Lattice constant a: calculated and measured

BiOCl (P4/nmm)
- calculated, LDA: 3.856 Å
- measured: 3.891 Å (tetragonal)
- measured: 3.9 Å (bismoclite, X-ray diffraction)
- measured: 3.892 Å (tetragonal, powder, XRD)

LaZnSbO (P4/nmm)
- calculated, LDA: 4.154 Å
- calculated, PBE: 4.247 Å
- calculated, r²SCAN: 4.226 Å
- measured: 4.226 Å (powder, 293 K, X-ray diffraction)
- measured: 4.227 Å (ZrCuSiAs type, tetragonal, 300 K, X-ray diffraction)

cubic Li2S
- calculated, PBEsol: 5.655 Å
- calculated, PBE0: 5.674 Å
- calculated, LDA: 5.568 Å
- measured: 5.723 Å (diffraction)

ZrGeTe (P4/nmm)
- calculated, PBEsol: 3.843 Å
- calculated, PBE: 3.893 Å
- calculated, PBE+D3(BJ): 3.847 Å
- measured: 3.83 Å (diffraction)
- measured: 3.866 Å (diffraction)
- measured: 3.867 Å (tetragonal ZrSiS-type (PbFCl-type), single crystal, 300 K, single-crystal X-ray diffraction)

hexagonal HfRuP
- calculated, r²SCAN: 6.394 Å
- calculated, PBEsol: 6.368 Å
- measured: 6.414 Å (ordered Fe2P type)

Nb3CrSe6 (P6322)
- calculated, PBEsol: 5.955 Å
- measured: 5.976 Å (powder X-ray diffraction)

AgReO4 (I41/a)
- calculated, PBE: 5.585 Å
- calculated, r²SCAN: 5.36 Å
- calculated, PBEsol: 5.341 Å
- measured: 5.377 Å (295 K, neutron powder diffraction)
- measured: 5.35 Å (scheelite type)

GdIr2Si2 (I4/mmm)
- calculated, PBEsol: 4.044 Å
- measured: 4.06 Å (X-ray diffraction)

Ti5Si3 (P63/mcm)
- calculated, LDA: 7.346 Å
- calculated, r²SCAN: 7.447 Å
- calculated, PBE0: 7.406 Å
- measured: 7.47 Å (hP16)
- measured: 7.465 Å (diffraction)
- measured: 7.448 Å (hexagonal)

CdTl2SiSe4 (I-42m)
- calculated, HSE06: 8.144 Å
- measured: 8.02 Å (polycrystal, powder X-ray diffraction)

Ni3S2 (R32)
- calculated, r²SCAN: 5.676 Å
- calculated, PBEsol: 5.637 Å
- calculated, LDA: 5.581 Å
- measured: 5.746 Å (heazelwoodite, rhombohedral)
- measured: 5.745 Å

ZnPSe3 (R-3)
- calculated, HSE06+D3: 6.272 Å
- measured: 6.29 Å (single crystal, single-crystal X-ray diffraction)